We ran r²SCAN+rVV10 on hexagonal NbMoSeTe₃ (space group P6̄m2, hexagonal) and found that its atomic volume is 25 Å³ per atom.
When monoclinic Hf₂Zr₂Se₇Te (space group Pm, monoclinic) (under uniaxial strain of +0.75% in the [100] direction) is calculated with HSE06+D3, the atomic volume is 27 Å³ per atom.
When orthorhombic ordered HgSi₀.₂₅Ge₀.₇₅ (space group Pmm2, orthorhombic) is calculated with PBEsol, the formation energy is 0.2 eV atom⁻¹.
We ran rVV10 on rhombohedral C₆H₁₈Cr₂N₁₂ (space group R3̄, rhombohedral) (under an applied pressure of 2 GPa) and found that its atomic volume is 9 Å³ per atom.
When Hg2Zn3Se3Te2 (space group R3m) is calculated with vdW-DF-cx, the atomic volume is 28 Å³ per atom.
We ran PBEsol on MnHgF2 (space group C2/m) (+1% biaxial strain in the (001) plane) and found that its a-axis length is 15.66 angstrom, its b is 3.333 angstrom, its lattice parameter c is 5.822 angstrom, its crystal density is 6.482 g/cc, its mean nearest-neighbour (NN) spacing is 2.437 angstrom and its min. Hg–1NN distance is 3.333 angstrom.
We ran PBEsol on monoclinic Cu₃AsS₄ (space group Pm, monoclinic) and found that its atomic volume is 18 Å³ per atom. In experiments on Cu3AsS4 (Pmn21), the volume is 18.27 Å³/atom (diffraction).
When rhombohedral TiSe₂ (space group R3̄m, rhombohedral) is calculated with r²SCAN+rVV10, the density of states within about 0.2 eV of the Fermi energy is 0.222 states/eV per atom and the mean Fermi speed is 3.491 10⁵ m/s.
When tetragonal MgBeZn₂S₄ (space group I4̄2m, tetragonal) is calculated with HSE06, the photon energy at which the absorption coefficient reaches 10 μm⁻¹ is 5.136 eV, the reflectance (589 nm) is 14.93 %, the RI at 589 nm is 2.259, the k (589 nm) is 0.000, the RI at 193 nm is 3.285 and the k (193 nm) is 0.989.
We ran PBEsol on Zr4Pd4Cu4Ga2AlIn (space group I-42m) and found that its density of states within about 0.4 eV of the Fermi energy is 0.413 states/eV per atom.
When cubic Al (space group Pa3̄, cubic) is calculated with LDA, the atomic volume is 16 Å³ per atom. In experiments on Al (Fm-3m), the volume is 16.41 Å³/atom (diffraction).
When Al2Se3 (space group Pna21) (-0.8% uniaxial strain along [100]) is calculated with evGW0@r²SCAN, the theoretical Eg^dir is 2.164 eV. When unstrained Al2Se3 (defect wurtzite, P63mc) is measured, the band gap is 3.1 eV (300 K).
We ran LDA on hexagonal MnTe₂ (space group P6₃mc, hexagonal) (in the TiTe₂ lattice) and found that its density of states within about 0.2 eV of the Fermi energy is 0.694 states/eV per atom, its spin polarization ratio near the Fermi energy is 6.17 % and its maximum site-projected spin moment is 3.073 μB. Experimentally, unstrained MnTe2 (pyrite, Pa-3) has an ordered moment of 5 μB (for Mn).
When orthorhombic CTe₂ (space group Pnma, orthorhombic) is calculated with LDA, the theoretical energy gap is 1.0 eV.
We ran MACE-MPA-0 (machine-learned potential) on tetragonal FePtZnCu (space group I4̄m2, tetragonal) (remark: without LO-TO splitting) and found that its highest phonon wavenumber at q = 0 (without LO–TO splitting) is 217 cm-1.
We ran LDA on trigonal TiVS₂Se₂ (space group P3̄m1, trigonal) (remark: doubtful; without LO-TO splitting) and found that its highest phonon wavenumber at q = 0 (without LO–TO splitting) is 414 cm-1.
When tetragonal Pd₄NiAuIn₆ (space group I4/mmm, tetragonal) is calculated with HSEsol, the atomic volume is 17 Å³ per atom.
When C4H8N2O4 (space group C2/m) (+3.6% shear strain between [100] and [010]) is calculated with HSE06+D3, the theoretical energy gap is 4.4 eV.
We ran r2SCAN on orthorhombic MgPd₄Zn₂Ga (space group Cmmm, orthorhombic) (under an applied pressure of 8 GPa) and found that its a-axis length is 5.709 angstrom, its b is 17.19 angstrom, its lattice parameter c is 6.734 angstrom, its crystal density is 9.807 g/cc, its mean nearest-neighbour (NN) spacing is 2.610 angstrom and its min. Zn–1NN distance is 2.615 angstrom.
When Ru6Ag6CuNi3 (space group Fmm2) is calculated with SevenNet-l3i5 (machine-learned potential), the formation energy is 0.4 eV atom⁻¹.
When tetragonal Ti₂NbSb (space group P4/mmm, tetragonal) is calculated with PBEsol, the theoretical energy gap is 0.0 eV.
When monoclinic Ir₅Co (space group C2/m, monoclinic) (parallel spin alignment) is calculated with BLYP, the magnetic moment per atom is 0.3 μB per atom.
We ran r2SCAN on tetragonal YMnC (space group P4₂/mmc, tetragonal) (remark: not the ground state) and found that its atomic volume is 17 Å³ per atom.
When monoclinic Na₂SiS₃ (space group C2/m, monoclinic) is calculated with PET-MAD-S 1.6 (machine-learned potential), the atomic volume is 22 Å³ per atom.
When tetragonal Lu₄ZrAg₅ (space group P4/mmm, tetragonal) (in the Sc₄ZrAg₅ lattice) is calculated with r2SCAN, the mean nearest-neighbour (NN) spacing is 2.955 angstrom and the mean Lu-site bond distance (CN = 8) is 2.966 angstrom.
We ran HSE06 on tetragonal Pt₂CoAl₄ (space group P4/mmm, tetragonal) and found that its B0 is 157 GPa.
We ran HSE06 on orthorhombic TiPt₃Ag₂ (space group Cmmm, orthorhombic) and found that its Debye temperature (elastic) is 268.7 K.
We ran MACE-MPA-0 (machine-learned potential) on rhombohedral Ga₅B₂P₄Sb₃ (space group R3m, rhombohedral) and found that its lowest zone-centre optic mode frequency (negative when imaginary) is 30.97 cm-1.
We ran rMGGAC on Ba3Al2Se6 (space group I4/mmm) and found that its density of states within about 0.4 eV of the Fermi energy is 0.061 states/eV per atom.
When tetragonal Ta₂WGe₂ (space group P4/mbm, tetragonal) is calculated with PET-OMat-S (machine-learned potential) (remark: without LO-TO splitting), the highest phonon wavenumber at q = 0 (without LO–TO splitting) is 279 cm-1.
When tetragonal Ba₂SrTlO (space group P4/mmm, tetragonal) is calculated with HSEsol, the B0 is 37 GPa.
We ran PBEsol on CoNi3Cu2 (space group P3m1) (+2.4% uniaxial strain along [11-20], other dimensions held) and found that its mean nearest-neighbour (NN) spacing is 2.454 angstrom, its min. Co–1NN distance is 2.433 angstrom and its largest Co–ligand distance in the first coordination shell is 2.525 angstrom.